Simulation summary

NbCrCN in R3m; GGA-PBEsol; average DOS within approximately ±0.4 eV of the Fermi level 0.506 states/eV per atom; spin polarization P close to the Fermi level 26.76 %; highest spin magnetic moment among all atomic sites 1.738 μB
La3GeS2 in P-3m1, (11-20) surface, slab thickness = 4.2 Å; SOGGA (remark: doubtful: it includes the strain energy of another functional's geometry); specific surface energy 1.04 J/m2
Y5NiAu4 in P4/mmm; GGA-PBEsol; average DOS within approximately ±0.2 eV of the Fermi level 0.662 states/eV per atom
BeGeP2 in Fdd2; HSE06 hybrid DFT; photon energy at which the absorption coefficient reaches 10 μm⁻¹ 3.491 eV; R(589 nm) 26.88 %; refractive index at 589 nm 3.153; optical extinction coefficient at a wavelength of 589 nm 0.000; refractive index at 193 nm 2.442; optical extinction coefficient at a wavelength of 193 nm 3.066
CuLiMgSiSTe3 in P1; PET-OMAD-S+D3(BJ) (machine-learned potential); incompressibility 48 GPa
HfZrFe4 in F-43m, Ru substituting for Fe, 1 in 16; PBEsol+DMFT; maximum long-time d-shell magnetic moment in the paramagnetic phase 0.852 μB; highest instantaneous on-site magnetic moment of the d electrons 1.983 μB
Bi2RhY in P4/nmm; r²SCAN-L; average DOS within approximately ±0.2 eV of the Fermi level 0.699 states/eV per atom
LuY6LaSi8 in Cm; r²SCAN+rVV10; average DOS within approximately ±0.4 eV of the Fermi level 0.571 states/eV per atom
Cu2Ni2Ru in R-3m, (10-11) surface, slab thickness = 8.8 Å; vdW-DF3-opt1 (remark: doubtful: it includes the strain energy of another functional's geometry); specific surface energy 2.50 J/m2
Bi4Si3O12 in I-43d; GGA-PBEsol; calculated largest energy gap near the Fermi level 3.965 eV; calculated HOMO-LUMO gap 3.965 eV [experiment: optical gap = 4.35 eV (single crystal, transmission cut-off wavelength)]
Hf3TiSe8 in P1; MS0; harmonic mean of the directional hole effective masses 0.289 m0
NaFrH2 in P4/nmm, neutral Na monovacancy (V(Na)), 32 atoms/cell; r²SCAN+rVV10 (remark: doubtful: the moment doesn't fit the electron count, so bands are partly filled on this k-mesh); calculated largest energy gap near the Fermi level 2.927 eV; calculated HOMO-LUMO gap 0.000 eV
Ca2NbN3 in C2/c, (110) surface, 10.8 Å film; HSE06 hybrid DFT; average nearest-neighbor distance 2.073 angstrom; extent of the slab's atomic coordinates along the surface normal 9.821 angstrom; separation of the closest pair of atoms 1.877 angstrom
BiTl5Se4 in C2/m; HSE06 hybrid DFT; calculated min. direct gap 1.048 eV
MoNbN in P4/nmm; PET-OMat-S (machine-learned potential); ΔEf -0.71 eV/atom
InTi5 in Cmmm, (010) surface, slab thickness = 12.5 Å; HSE12s; average DOS within approximately ±0.2 eV of the Fermi level 1.143 states/eV per atom
stannite CdCu2SiTe4, vanadium incorporated on the Cd sublattice, substituted fraction x = 1/4; r2SCAN meta-GGA (remark: doubtful: the run may have ended in a false, metastable or unconverged electronic or spin state); substitution energy 0.88 eV
SnClBr in Pnma, neutral Br monovacancy (V(Br)), 24 atoms/cell; r2SCAN meta-GGA; net spin magnetic moment per cell 1 μB; highest spin magnetic moment among all atomic sites 0.142 μB
In2Cu4TiMg in P4/mmm, neutral Cu monovacancy (V(Cu)), 32-atom cell, chemical potentials of the pure elements; GGA-PBEsol; ΔEf 0.38 eV
TaNbIr4 in P1; PET-OMat-S (machine-learned potential); cell volume per atom 15.6 Å³ per atom
Ti2MnF9 in P-3m1; GGA-PBEsol; average DOS within approximately ±0.4 eV of the Fermi level 0.432 states/eV per atom; spin polarization P close to the Fermi level 72.42 %; Voigt–Reuss–Hill shear modulus 33.97 GPa; Young's modulus (Voigt–Reuss–Hill average) 90.55 GPa; second-order elastic constant C11 134.3 GPa; second-order elastic constant C12 55.66 GPa
K2BaCuN6O12 in Fmmm; PBEsol+DMFT; maximum long-time d-shell magnetic moment in the paramagnetic phase 0.344 μB; highest instantaneous on-site magnetic moment of the d electrons 0.635 μB
ZrSe2Cl2 in C2/m, sheet, 2 monolayers; DFT-LDA; electron affinity (EA) 4.76 eV
TaTi in P4/nmm, (001) surface, slab thickness = 6.4 Å; PBEsol+DMFT; maximum long-time d-shell magnetic moment in the paramagnetic phase 0.188 μB; highest instantaneous on-site magnetic moment of the d electrons 1.674 μB; effective mass enhancement 1.138
Zn6S5Se in C222; HSE06 hybrid DFT; Voigt–Reuss–Hill shear modulus 33.57 GPa; Young's modulus (Voigt–Reuss–Hill average) 87.27 GPa; ν_VRH 0.300; longitudinal acoustic velocity (polycrystalline average) 5.243 km s⁻¹; shear sound speed (polycrystalline) 2.804 km s⁻¹; θD from elastic constants 340.9 K
Au2Cr in I4/mmm, neutral Au antisite on the Cr site (Au(Cr)), 24 atoms/cell; r2SCAN meta-GGA; average DOS within approximately ±0.4 eV of the Fermi level 0.475 states/eV per atom; spin polarization P close to the Fermi level 13.18 %; net spin magnetic moment per cell 4.042 μB; highest spin magnetic moment among all atomic sites 3.825 μB
CuAl3 in I4/mmm; GGA-PBEsol; average DOS within approximately ±0.4 eV of the Fermi level 0.371 states/eV per atom
AgCl in R3m, Cu incorporated on the Ag sublattice (Cu(Ag)) (site 1 of 4), substituted fraction x = 1/16; HSE06 hybrid DFT; calculated largest energy gap near the Fermi level 2.293 eV; calculated HOMO-LUMO gap 2.293 eV [experiment: undoped AgCl (phase not stated): band gap = 3.2 eV (50 K)]
BiInO3 in Pna21, (100) surface, 8.9 Å film; PBEsol+D3 (remark: doubtful: it includes the strain energy of another functional's geometry); specific surface energy 1.26 J/m2
Mn2CuSe4 in Fd-3m, neutral Se antisite on the Cu site (Se(Cu)), 28 atoms/cell; r²SCAN+rVV10; average DOS within approximately ±0.4 eV of the Fermi level 0.349 states/eV per atom; spin polarization P close to the Fermi level 88.93 %; net spin magnetic moment per cell 29 μB; highest spin magnetic moment among all atomic sites 3.930 μB
NbWV2O8 in Cm, Cl substituting for O (site 4 of 8), 1 in 24; GGA-PBEsol (remark: doubtful: the cell isn't fully relaxed); average DOS within approximately ±0.4 eV of the Fermi level 0.454 states/eV per atom; spin polarization P close to the Fermi level 51.81 %; net spin magnetic moment per cell 13.96 μB; highest spin magnetic moment among all atomic sites 1.630 μB
Zn4Au3MgBa2 in P-4m2, Mn incorporated on the Mg sublattice (Mn(Mg)), substituted fraction x = 1/4; GGA-PBEsol; average DOS within approximately ±0.4 eV of the Fermi level 0.537 states/eV per atom; spin polarization P close to the Fermi level -7.28 %; net spin magnetic moment per cell 3.647 μB; highest spin magnetic moment among all atomic sites 3.849 μB